Computed values

Compound; Space group; Method; Result; experiment
Ba2 Cu2 P4 W1; P4₂/nnm; r2SCAN; enthalpy of formation -0.80 eV/atom; -
Li2RhF7; C2/c; HSE06; calculated min. direct gap 2.03 eV; -
Hg2 I6 Pt1; P1̄; HSE06; calculated band gap 1.12 eV; -
Al1 O4 Ta1; Cmmm; PBE; calculated band gap 1.93 eV; -
hexagonal Mn₃Ga; -; r2SCAN; "crystallographic density D_x 6.70 g/cm3; energy relative to the most stable decomposition products -35 meV per atom; crystal binding energy relative to isolated atoms 3.28 eV/atom; DOS at E_F 0.59 per eV per atom"; Mn3Ga (tetragonal, I4/mmm): density 7184 kg/m³ (300 K, from X-ray cell)
Ca2TiTcO6; P21/c; r2SCAN; enthalpy of formation -2.94 eV/atom; -
F1 N1 O2 Si2; P2₁; optB86b-vdW; net magnetization 0.00 μ_B/atom; -
Ba3 Bi2 Li1; I4/mmm; PBE; net magnetization 0.00 μ_B/atom; -
Hg2 P2 Se6; C2/c; r2SCAN+D4; cell volume per atom 25.8 Å^3/atom; volume 25.06 Å³/atom (diffraction)
Al2 F12 Li3 Na3; Ia3̄d; r2SCAN+rVV10; net magnetization 0.00 μ_B/atom; -
Ba1 Se6 Sn2 Zn1; P1; r2SCAN; cell volume per atom 29.7 Å^3/atom; -
Ni1 Sb6 Ti2; I4/m; r2SCAN; "largest site-resolved magnetic moment 0.49 Bohr magnetons; J_s 0.04 T; Fermi-level spin polarization magnitude 9 %; energy by which FM order is favored over the best competing order 6 meV per magnetic atom"; -
cubic perovskite KMnF₃; Pm3̄m; PBE; cell volume per atom 15.2 Å^3/atom; volume 14.66 Å³/atom (190 K, diffraction)
Co1 K3 O4; Pmma; HSE06; cell volume per atom 20.2 Å^3/atom; -
C4 Mo1 Os1 U2; Pmn2₁; r2SCAN; enthalpy of formation -0.22 eV/atom; -
Cu1 Ge1 O3; P2/m; r2SCAN; enthalpy of formation -1.35 eV/atom; -